DFT results

| compound | symmetry | system | theory | remark | result | experimental value |
|---|---|---|---|---|---|---|
| tetragonal bismuth orthotantalate | No. 88 | - | DFT-PBEsol | - | D_calc 9.515 g/cm^3; average nearest-neighbour interatomic distance 1.974 angstrom; lattice constant a 5.315 angstrom; length of lattice vector c 11.22 angstrom; minimum nearest-neighbour distance for Bi 2.425 angstrom | BiTaO4 (phase not stated): density = 9.149 g/cm³ (from XRD lattice parameters) |
| tetragonal WMoO6 | No. 99 | - | DFT-PBE | doubtful: the gap is so narrow that the bands may be inverted | directional harmonic mean hole mass ⟨1/mh*⟩⁻¹ 1.677 m₀ | - |
| rhombohedral InGaN2 | No. 166 | - | LAK | - | atomic volume 11.3 Å^3/atom | - |
| trigonal TaSi2C3 | No. 156 | - | MS2 | - | density of states within about 0.2 eV of the Fermi energy 0.320 states/eV per atom | - |
| hexagonal Ta2AsP | No. 187 | - | DFT-PBE | - | density of states within about 0.2 eV of the Fermi energy 0.147 states/eV per atom | - |
| rhombohedral boron subphosphide | No. 166 | +1% uniaxial strain along [0001] | DFT-r2SCAN | - | calculated bandgap 2.67 eV | unstrained B6P (R-3m): band gap = 3.35 eV |
| trigonal NbSi2CGe2 | No. 156 | - | DFT-PBEsol | - | ΔEf 0.21 eV per atom | - |
| monoclinic Ge2ScSb3Te4Se4 | No. 8 | - | PET-OMAD-S (machine-learned potential) | without LO-TO splitting | highest phonon wavenumber at q = 0 (without LO–TO splitting) 243 cm⁻¹ | - |
| monoclinic SnSiO4 | No. 3 | - | DFT-PBEsol | - | lattice constant a 5.739 angstrom; b lattice parameter 5.274 angstrom; length of lattice vector c 8.401 angstrom; D_calc 4.171 g/cm^3; average nearest-neighbour interatomic distance 1.719 angstrom; conventional-cell β 98.12 degrees | - |
| orthorhombic W2MoS9 | No. 65 | - | PET-OMAD-S (machine-learned potential) | - | Hill shear modulus 34.83 GPa; Hill Young's modulus EH 90.31 GPa | - |
| monoclinic yttrium orthoniobate | No. 13 | -2% biaxial strain in the (010) plane | RPBE | - | atomic volume 12.6 Å^3/atom | unstrained YNbO4 (C2/c): volume = 12.36 Å³/atom (diffraction) |
| corundum-type dititanium trioxide | - | - | DFT-PBEsol | doubtful | density of states within about 0.2 eV of the Fermi energy 0.413 states/eV per atom | - |